Simulation summary

MACE-MPA-0 (machine-learned potential) predicts that Ni4Pd3In3 (P2/m) has a volume of 16.5 Å³ per atom.

PET-OMat-S (machine-learned potential) predicts that thortveitite (Sc2Si2O7) (C2/m) (pressure: 3 GPa) has a volume of 11.6 Å³ per atom. Experimentally, Sc2Si2O7 (C2/m) at ambient pressure has a volume of 11.47 Å³/atom (diffraction).

PET-OMAD-S (machine-learned potential) gives Pb4SSeTe2 (Pmm2) a volume of 30.3 Å³ per atom.

TM predicts that Sn3PbTe4 (Pm-3m) has a volume of 31.7 Å³ per atom.

PET-OMat-S (machine-learned potential) predicts that CrPt12Zn3 (P4/mmm) (biaxially strained by -1% in the (001) plane) has a volume of 14.9 Å³ per atom.

r2SCAN predicts that A15 Mo3Al (Pm-3n) (-2% axial strain in the [111] direction) has a volume of 15.0 Å³ per atom.

PBEsol predicts that NbW7 (P4/mmm) has a volume of 15.9 Å³ per atom.

MACE-MPA-0+D3(BJ) (machine-learned potential) predicts that CBr2Se4 (Pna2_1) (remark: doubtful: it relaxed to a cell whose proportions differ from the given one's by over 8%) has a volume of 29.1 Å³ per atom. As measured, CBr2Se4 (Pna21) has a volume of 26.82 Å³/atom (diffraction).

r2SCAN predicts that NiAs-type AuSn (biaxially strained by -1% in the (0001) plane) has a volume of 22.7 Å³ per atom. Experiment gives unstrained AuSn (P63/mmc) a volume of 22.35 Å³/atom (diffraction).

rev-vdW-DF2 gives monoclinic NbTe2 (C2/m) a volume of 26.2 Å³ per atom. In experiments on it, the volume is 26.20 Å³/atom (diffraction).

PBEsol gives CoNiFeCu (Pmm2) (+3% biaxial strain in the (001) plane) a volume of 11.2 Å³ per atom.

rVV10 gives wurtzstannite Cu2ZnSiSe4 a volume of 22.3 Å³ per atom.

r2SCAN+D3(BJ)-ATM gives C10H18Br2N4S2Sn (P-1) (pressure: 6 GPa) a volume of 8.9 Å³ per atom. When C10H18Br2N4S2Sn (P-1) at ambient pressure is measured, the volume is 11.75 Å³/atom (293 K, diffraction).

PBEsol predicts that BaCa3Te4 (Cmmm) has a volume of 33.9 Å³ per atom.

HSE06+D3(BJ) gives ZrTaSTe3 (P3m1) a volume of 24.1 Å³ per atom.

r2SCAN gives PdNi5 (P-62m) a volume of 11.4 Å³ per atom.